DFT results

According to r2SCAN, CsKFeGeTe4 (space group I222) has an atomic volume of 35.8 A^3/atom. At the LDA level, PtCoO2 (space group R-3m) shows an atomic volume of 9.8 A^3/atom. At the r2SCAN level, Au2Al (space group C2/m) shows an atomic volume of 17.1 A^3/atom. According to r2SCAN, Mg2Pd2Al (space group Immm) (+1.5% uniaxial strain along [001]) has an atomic volume of 17.5 A^3/atom. According to r2SCAN, Pt<sub>2</sub>Si (space group I4/mmm) (under uniaxial strain of -2% in the [001] direction) has an atomic volume of 15.3 A^3/atom. When unstrained Pt2Si (I4/mmm) is measured, the volume is 15.49 Å³/atom (diffraction). According to PBEsol, ZnPd<sub>2</sub>Ni (space group Fm-3m) has an atomic volume of 13.1 A^3/atom. According to HSEsol, SnCoCl<sub>4</sub>F<sub>2</sub> (space group P-1) has an atomic volume of 20.3 A^3/atom. At the HSE06 level, ilmenite-type SnMnO<sub>3</sub> (space group R-3) (remark: not the ground state) shows an atomic volume of 12.0 A^3/atom. Experimentally, it has a volume of 12.02 Å³/atom (diffraction). According to r2SCAN, Rb2NbCl6 (space group Fm-3m) has an atomic volume of 28.4 A^3/atom. According to PBEsol, spinel In<sub>2</sub>MgSe<sub>4</sub> has an atomic volume of 25.7 A^3/atom. According to MACE-MPA-0 (machine-learned potential), Al<sub>3</sub>Co<sub>5</sub> (space group Im-3m) has an atomic volume of 11.4 A^3/atom. According to HSE06, ordered Cs<sub>0.5</sub>K<sub>0.5</sub>GaPb (space group P4mm) (remark: doubtful: it relaxed to a cell whose proportions differ from the given one's by over 8%) has an atomic volume of 35.8 A^3/atom.